First-principles data

compound  symmetry  system  measured  functional  volume [Å3/atom]
Mg3SbBi  P3m1  +0.8% (0001) biaxial strain  -  DFT (r2SCAN)  27.3
TaNb3O8  C2/m  -  -  MACE-MPA-0 (machine-learned potential)  12.2
ScB3N4  Imm2  -  -  PBE+D3(BJ)  9.3
tetragonal barium metatitanate  P4mm  -  volume = 12.81 Å³/atom (298 K, diffraction)  r2SCAN+SOC  13.0
BaSrBi2Sb2  Cm  -  -  DFT (PBE)  37.5
B3N2P  P3m1  -  -  DFT (r2SCAN)  7.7
LiCrGe2O6  C2/c  -  LiCrGe2O6 (P21/c): volume = 10.79 Å³/atom (295 K, diffraction)  PBE+U  11.6
NdAuPb  P63mc  -  -  MACE-MPA-0 (machine-learned potential)  26.5